Computed values

GaBNAs (#38) (on the lattice of AlBNAs) was studied in vdW-DF, where its calculated energy band gap equals 1.78 eV. Within rev-vdW-DF2, Ti4C3Si (Pmm2) (remark: doubtful: it includes the strain energy of another functional's geometry) is found to have a formation energy from the elements of -0.32 eV atom⁻¹. Within r2SCAN meta-GGA, Cu₃O (#162) (at 12 GPa) is found to have a relative change in volume ΔV/V_0 of -6.184 %. Within DFT (PBEsol), Ta₃WCo₂ (#42) (+1.5% biaxial strain in the (001) plane, other dimensions held) is found to have a lowest zone-center optical phonon frequency (negative if imaginary) of 83.39 cm⁻¹. kotulskite (palladium monotelluride) (#194) was studied in r²SCAN+SOC, where its volume per atom equals 21.8 Å³ per atom. As measured, PdTe (P63/mmc) has a volume of 21.17 Å³/atom (diffraction). Within HSE06 hybrid DFT, CdZn3Te4 (P-4m2) (+0.8% biaxial strain in the (001) plane) is found to have a calculated direct band gap of 1.968 eV. SnPbS₄ (#14) was studied in HSE06 hybrid DFT, where its volume per atom equals 27.1 Å³ per atom. Within r²SCAN+D3(BJ), K₂CaCl₄ (#12) is found to have a calculated direct band gap of 5.880 eV. Within ωB97X, AgTl₂GaF₆ (#164) is found to have a calculated energy band gap of 9.75 eV. Within DFT (PBEsol), LiScO₂ (lithium scandium oxide) (#141) is found to have a lowest zone-center optical phonon frequency (negative if imaginary) of 150.0 cm⁻¹. PbZn₃Se₂Te₂ (#160) was studied in DFT-LDA (remark: doubtful: it includes the strain energy of another functional's geometry), where its formation energy from the elements equals -0.36 eV atom⁻¹. Within r2SCAN meta-GGA, Fr₂Ga₂Bi₂O (#12) is found to have a calculated energy band gap of 0.27 eV. Hf₂ZrS₄Te₂ (#156) (at 1 GPa) was studied in r²SCAN+D3(BJ), where its lowest zone-center optical phonon frequency (negative if imaginary) equals 21.45 cm⁻¹. Na₂Ga₂S₃Se (#5) was studied in PET-OMAD-S (machine-learned potential), where its formation energy from the elements equals -0.93 eV atom⁻¹. Within DD-RSH-CAM, dolomite CaMgC₂O₆ (#148) is found to have a calculated direct band gap of 10.68 eV. Within DFT (PBEsol), Si₅CGe₄ (#119) is found to have a lowest zone-center optical phonon frequency (negative if imaginary) of 72.50 cm⁻¹.